{"compound": "B20-type MnGe", "system": "spins tetrahedral", "method": "PBEsol", "calculated VBM–CBM gap [eV]": 0.00, "experiment": "MnGe (P213): band gap 0 eV (a metal, no gap)"}
{"compound": "orthorhombic YTiCu6", "space_group": "Pmm2", "method": "PBEsol", "atomic volume [Å3/atom]": 14.0}
{"compound": "monoclinic ordered Sc4GeNSe1.5S0.5", "space_group": "C2/m", "method": "PBEsol", "formation energy per atom [eV per atom]": -1.47}
{"compound": "monoclinic W5Mo7", "space_group": "P2/m", "method": "PBEsol", "remark": "doubtful", "N(E) within ~0.4 eV of E_F [states/eV per atom]": 0.557}
{"compound": "tetragonal SrAg2GeSi", "space_group": "I4mm", "method": "PET-OMat-S (machine-learned potential)", "VRH shear modulus G [GPa]": 35.21, "Young's modulus (Voigt–Reuss–Hill average) [GPa]": 89.02, "elastic constant C11 [GPa]": 110.2, "elastic constant C12 [GPa]": 25.82, "elastic constant C13 [GPa]": 47.19, "elastic constant C33 [GPa]": 107.1}
{"compound": "BaSrO4", "space_group": "C2/m", "method": "PBEsol", "K_0 [GPa]": 59}
{"compound": "tetragonal MgMnCu4Cd2", "space_group": "P4/mmm", "method": "PET-OMat-S (machine-learned potential)", "atomic volume [Å3/atom]": 15.2}
{"compound": "trigonal Mg5ZnSTe5", "space_group": "P3m1", "method": "LDA", "atomic volume [Å3/atom]": 30.1}
{"compound": "orthorhombic MoCuO4", "space_group": "Cmmm", "method": "r²SCAN-L", "N(E) within ~0.2 eV of E_F [states/eV per atom]": 0.125, "DOS spin polarization near E_F [%]": 31.79, "highest spin magnetic moment among all atomic sites [μ_B]": 0.558}
{"compound": "trigonal GeSi2", "space_group": "P-3m1", "method": "PBEsol", "atomic volume [Å3/atom]": 21.0}
{"compound": "monoclinic CaTaO2", "space_group": "C2/m", "system": "on the lattice of CaVO2", "method": "PBEsol", "mean distance to the closest neighbouring atom [angstrom]": 2.202, "average nearest-neighbor distance at the 6-coordinate Ta site [angstrom]": 2.192}
{"compound": "orthorhombic Ca4ZnTe4S", "space_group": "Immm", "method": "HSE06", "calculated VBM–CBM gap [eV]": 1.59}